DFT results

thallium scandium chromium selenide (Tl3ScCr2Se6) (C2/m); r2SCAN meta-GGA; V/N: 24.4 Å3/atom
Ba2PdPt3Zn4 intermetallic (P-4m2); r2SCAN meta-GGA; V/N: 20.7 Å3/atom
C3H4CdIN3S (P21/c); r2SCAN+rVV10; V/N: 15.2 Å3/atom [measured: volume 15.80 Å³/atom (296 K, diffraction)]
cerium ruthenium germanide (Ce3Ru4Ge13) (P42mc); r2SCAN meta-GGA; V/N: 18.5 Å3/atom
ErMoNaO8W (I-4); r2SCAN meta-GGA; V/N: 12.4 Å3/atom
TlInSn2Cl8 (P-1); r2SCAN+rVV10; V/N: 27.1 Å3/atom
FeRhPt2 intermetallic (Cmmm); r2SCAN meta-GGA; V/N: 14.3 Å3/atom
Ag3Li3P2S8 (P1); r2SCAN meta-GGA; V/N: 20.5 Å3/atom
La2FeSnO6 (R-3); r2SCAN+U; V/N: 13.2 Å3/atom
ScZr3C2S2 (P3m1); r2SCAN meta-GGA; V/N: 15.5 Å3/atom
C16H22STi (P-1); r2SCAN+rVV10; V/N: 9.3 Å3/atom
scandium nickel zinc carbide (Sc2NiZnC) (P4/mmm); r2SCAN meta-GGA; V/N: 15.1 Å3/atom
ZrTiGa2 intermetallic (P4/mmm); r2SCAN meta-GGA; V/N: 17.2 Å3/atom
lithium chromium selenide (LiCr2Se4) (P2/m); r2SCAN meta-GGA; V/N: 20.2 Å3/atom
copper gallium titanium telluride (CuGaTiTe3) (P21/m); r2SCAN+rVV10; V/N: 24.6 Å3/atom
VCoNiPt intermetallic (Pmmm); r2SCAN meta-GGA; V/N: 12.4 Å3/atom
C8H5F3OS (P21/c); r2SCAN+rVV10; V/N: 11.2 Å3/atom
NiIn2 intermetallic (Fddd); r2SCAN meta-GGA; V/N: 18.3 Å3/atom
Fe3O16P2 (P-1); r2SCAN+U+rVV10; V/N: 13.6 Å3/atom
ZrRh6Al5 intermetallic (Cmmm); r2SCAN meta-GGA; V/N: 14.0 Å3/atom
bismuth copper cobalt oxide (BiCu3Co4O12) (Im-3); r2SCAN+U; V/N: 9.1 Å3/atom
Hg2INaO6 (R-3); r2SCAN meta-GGA; V/N: 13.1 Å3/atom
MnIr3 (Cmmm); r2SCAN meta-GGA; V/N: 14.0 Å3/atom
Sc3ZrCu8 intermetallic (P3m1); r2SCAN meta-GGA; V/N: 14.7 Å3/atom
CoNaO4P (P21/c); r2SCAN+U; V/N: 13.8 Å3/atom [measured: volume 13.75 Å³/atom (150 K, diffraction)]
Al2CrFeIr2Ti2 (P-4m2); r2SCAN meta-GGA; V/N: 13.9 Å3/atom
Ca3RuGa3 intermetallic (C2/m); r2SCAN meta-GGA; V/N: 23.5 Å3/atom
Y3Pt2ZnIn3 intermetallic (P-62m); r2SCAN meta-GGA; V/N: 21.7 Å3/atom
Ba3Sr3Ag2In intermetallic (P-62m); r2SCAN meta-GGA; V/N: 41.2 Å3/atom
HfRh5Al4 (P4/mmm); r2SCAN meta-GGA; V/N: 14.0 Å3/atom
strontium cobalt hafnium oxide (Sr2CoHfO6) (P4/mmm); r2SCAN+U; V/N: 12.7 Å3/atom
sodium calcium niobium oxide (Na3Ca2NbO6) (Fddd); r2SCAN meta-GGA; V/N: 12.7 Å3/atom